crystal, symmetry, case, functional, remark, result, measured
VCl2, "C2/m, no. 12", -3% biaxial strain in the (001) plane, PBE+D3(BJ), -, "largest spin moment on one atom 2.414 μB; energy relative to the unstrained cell 9.923 meV/atom; mean in-plane stress, positive in tension -2.555 GPa", -
Ba2ZrTiO6, P4/mmm, +1% uniaxial strain along [001], DFT-r2SCAN, -, mean transverse strain -0.228 %, -
VSe2, "Pa-3, no. 205", at 3 GPa, WC, doubtful, density of states within about 0.4 eV of the Fermi level 0.799 states/eV per atom; spin polarisation near the Fermi level 19.11 %, -
RbAu4In6, "P-6m2, no. 187", -, DFT-r2SCAN, -, volume 24 Å³ per atom, "volume 23.05 Å³/atom (293 K, diffraction)"
MgCd2Mn3Te6, P4/mmm, at 3 GPa, DFT-PBEsol, -, theoretical band gap 0.0 eV, -
InGa2N3, "I-4m2, no. 119", -1% biaxial strain in the (001) plane, GFN1-xTB (tight binding), without LO-TO splitting, top optical phonon 478 cm⁻¹, -
ordered In0.5Ga0.25Sc0.25N, "I-4, no. 82", -, CHGNet 0.3.0 (machine-learned potential), -, volume 15 Å³ per atom, -
Ge5HfN8, "I-4, no. 82", -, SevenNet-l3i5+D3(BJ) (machine-learned potential), -, lowest optical phonon at the zone centre (negative if imaginary) 41.40 cm⁻¹, -